Calculated properties

DFT-PBE gives a two-dimensional crystal of GaS (biaxial strain ε_∥ = +1.2%) an avg. NN distance r_NN of 2.375 Å, a thickness between the outermost atoms of 4.588 Å, a shortest S–neighbor distance in the first coordination shell of 2.375 Å and a longest S–X distance (X = first-shell neighbor) of 2.375 Å.

DFT (LDA) gives NaAg2PS4 [No. 121] an a of 5.970 Å, a length of lattice vector c of 9.390 Å, a mass per unit volume of 3.948 g/cm^3 and an avg. NN distance r_NN of 2.244 Å.

DFT-PBE predicts that δ2-MoN (+1.5% isotropic strain within the (0001) plane) has an a of 2.898 Å, a length of lattice vector c of 5.642 Å, a mass per unit volume of 8.900 g/cm^3, an avg. NN distance r_NN of 2.188 Å, a shortest N–neighbor distance in the first coordination shell of 2.188 Å and a longest N–X distance (X = first-shell neighbor) of 2.188 Å. Measurements on unstrained MoN (hexagonal) find a density of 9.18 g/cm³ (theoretical density).

DFT-PBEsol gives BAlSbAs [No. 6] (Pm-type order, 50% pairs of dissimilar atoms) a cell volume per atom of 20.5 Å³/atom.

DFT-r2SCAN gives VSnPtSe6 [No. 156] (+1% isotropic strain within the (0001) plane) a net magnetic moment μ of 0.14 μ_B/atom.

GFN1-xTB (tight binding) gives 2H-WSe2 [No. 194] ((0001) biaxial strain, ε_∥ = +2%, ε_⊥ = 0) (remark: without LO-TO splitting) a maximum zone-center phonon frequency (no LO-TO splitting) of 302 1/cm. In experiments on unstrained WSe2 (P63/mmc), the highest zone-centre phonon is 310 cm⁻¹ (resonant Raman scattering).

TPSS predicts that SnPb2Ge3 [I-4m2] has a density of electronic states g(E) within roughly 0.2 eV on either side of the Fermi level of 0.143 states/eV per atom.

PET-OMat-S (machine-learned potential) predicts that CoNiGeSi [No. 6] ((001) biaxial strain, ε_∥ = +2%, ε_⊥ = 0) has an energy relative to the unstrained structure of 11.20 meV per atom and an avg. in-plane stress (+ = tension) of 6.760 GPa.

DFT-r2SCAN gives M-type LuTaO4 a calculated smallest direct gap of 4.758 eV.

DFT-PBEsol predicts that ScInGa2O6 [No. 164] (remark: without LO-TO splitting) has a maximum zone-center phonon frequency (no LO-TO splitting) of 664 1/cm.

DFT-PBE predicts that GeSi3 [No. 160] (under uniaxial strain of +2.4% in the [0001] direction, other dimensions fixed) has a calculated smallest direct gap of 1.227 eV.

DFT-PBE gives diamond-cubic Ge [No. 227] a bulk elastic modulus of 61 GPa. Experimentally, Ge (Fd-3m) has a bulk modulus of 77.2 GPa (diamond, 298 K).

PET-OMAD-S (machine-learned potential) gives Na2O [No. 62] (uniaxially strained by +1% along [100]) an energy relative to the unstrained structure of 0.309 meV per atom and a uniaxial stress (tension positive) of 0.764 GPa.

MACE-MPA-0 (machine-learned potential) gives HfZrGeSiS8 [I-4] a formation enthalpy of -0.86 eV per atom.

PBE0@PBE gives K4SnS4 [No. 215] (+1.5% isotropic strain within the (001) plane) a calculated smallest direct gap of 3.555 eV.

CHGNet 0.3.0 (machine-learned potential) predicts that CaFeOS [Cmc21] (remark: doubtful: it relaxed to a cell whose proportions differ from the given one's by over 8%) has a cell volume per atom of 18.2 Å³/atom. As measured, CaFeOS (P63mc) has a volume of 17.29 Å³/atom (293 K, diffraction).

Vashishta (force field) predicts that low cristobalite (SiO2) has a θ_D from elastic constants of 438.8 K. In experiments on it, the Debye temperature is 475 K (cristobalite, low-temperature limit).

DFT (LDA) predicts that Pb2SSe [No. 115] has a cell volume per atom of 35.1 Å³/atom.

PBE+D3(BJ) predicts that As8Te9 [R-3m] has a formation enthalpy of 0.00 eV per atom.

PBEsol+D3(BJ) gives CsPbCl2Br [No. 123] (-1.2% isotropic strain within the (100) plane) an energy relative to the unstrained structure of 2.481 meV per atom and an avg. in-plane stress (+ = tension) of -0.879 GPa.

GFN1-xTB (tight binding) predicts that W4S5Se3 [No. 156] has a cell volume per atom of 17.7 Å³/atom.

PET-OMat-S (machine-learned potential) gives Mn3AgN [No. 115] (-2% isotropic strain within the (001) plane) (remark: doubtful) a cell volume per atom of 12.5 Å³/atom. Measurements on unstrained Mn3AgN (Pm-3m) find a volume of 12.99 Å³/atom (diffraction).

DFT-PBE predicts that Si-III has a cell volume per atom of 18.4 Å³/atom. Experiment gives it a volume of 18.26 Å³/atom (diffraction).

DFT-PBE gives TiWO5 [No. 31] a calculated smallest direct gap of 1.630 eV.